First-principles data

## ScTaBe2B2 (space group P-6m2)
DFT-r2SCAN results
formation enthalpy: -0.55 eV/atom

## tetragonal Li1 Mn3 Se4 (space group I-42m)
DFT-r2SCAN results
formation enthalpy: -0.93 eV/atom

## CsMgCl3 (space group P63/mmc)
a fit to the RPA's screening (on r2SCAN's bands) results
screening wavenumber: 1.29 Å⁻¹

## EuAlBO4 (space group I-4)
DFT-r2SCAN results
largest atom-resolved magnetic moment: 6.79 μ_B
saturation magnetization: 0.96 T
energetic preference for ferromagnetism over the lowest-lying alternative ordering: 1 meV per magnetic atom

## Na2(NO2)(NO3) (space group P1)
DD-r2SCANH results
minimum direct energy gap less the fundamental gap with the dielectric-dependent hybrid DD-r²SCANH: 0.13 eV

## orthorhombic Cd5 Mg2 Se5 Te2 (space group Imm2)
DFT-r2SCAN results
density: 5.03 g cm⁻³
ΔE vs. competing phases: 17 meV per atom

## trigonal Fe1 N2 Nd1 (space group P3_121)
r2SCAN linear response, Monte Carlo results
linear-response Néel temperature T_N: 1663 K

## ScCoH6 (space group R-3m)
DFT-PBEsol results
net magnetization: 0.00 μB per atom

## tetragonal Mg2 N2 Zn1 (space group I4/mmm)
DFT-HSE06 results
calculated electronic band gap: 1.33 eV

## Mn2Ni4GaGe (space group P4/mmm)
DFT-r2SCAN results
calculated electronic band gap: 0.00 eV

## trigonal C6 Fe1 N6 Zn2 (space group P-31m)
DFT-r2SCAN results
density: 2.99 g cm⁻³
ΔE vs. competing phases: 242 meV per atom
cohesion energy: 5.33 eV/atom
experiment: C6 Fe1 N6 Zn2 (phase not stated): density = 1.85 g/cm³ (powder, 298 K)

## monoclinic Na2 O2 Zn1 (space group P2_1/c)
DFT-r2SCAN results
calculated lowest direct bandgap: 2.05 eV

## 1T-lithium titanium disulfide (space group P-3m1)
DFT-PBE results
modulus of rigidity (G): 48 GPa
Young's modulus E: 116 GPa

## Y5Bi3 (space group I4/mmm)
r2SCAN+rVV10 results
average volume per atom: 30.1 Å^3/atom
experiment: Y5Bi3 (Pnma): volume = 28.87 Å³/atom (diffraction)

## monoclinic Al3 B1 O6 (space group P2_1)
DFT-r2SCAN results
modulus of rigidity (G): 146.3 GPa
Young's modulus E: 362 GPa

## CsSmS2 (space group P63/mmc)
r2SCAN+rVV10 results
density: 4.83 g cm⁻³
ΔE vs. competing phases: -156 meV per atom

## U2N2S (space group P-3m1)
DFT-r2SCAN results
largest atom-resolved magnetic moment: 1.51 μ_B
saturation magnetization: 0.00 T
magnitude of the spin polarization at the Fermi level: 0.0 %
energetic preference for ferromagnetism over the lowest-lying alternative ordering: -10.2 meV per magnetic atom
experiment: ordered moment = 1.4 μB (for U, at 4 K, by neutron diffraction)

## monoclinic Mn1 O4 Ta1 (space group P2/c)
DFT-PBE results
formation enthalpy: -2.31 eV/atom

## rhombohedral Bi2 K4 Zn1 (space group R-3m)
DFT-PBE results
formation enthalpy: -0.38 eV/atom

## tetragonal Cl6 Cu1 Fe1 Rb2 (space group I4/mmm)
r2SCANh results
net magnetization: 0.00 μB per atom

## tetragonal Na2MoO4 (sodium molybdate) (space group I-42d)
DFT-r2SCAN results
average volume per atom: 16.7 Å^3/atom
experiment: Na2MoO4 (Fd-3m): volume = 13.50 Å³/atom (298 K, diffraction)

## trigonal Ba1 H1 In1 Pb1 (space group P3m1)
DFT-HSE06 results
average volume per atom: 27.5 Å^3/atom

## orthorhombic Ca1 Cu1 Sr1 (space group Fmmm)
DFT-PBE results
formation enthalpy: -0.02 eV/atom

## Co2OsSi (space group F-43m)
DFT-r2SCAN results
largest atom-resolved magnetic moment: 1.85 μ_B
saturation magnetization: 0.85 T
magnitude of the spin polarization at the Fermi level: 60 %
energetic preference for ferromagnetism over the lowest-lying alternative ordering: 70 meV per magnetic atom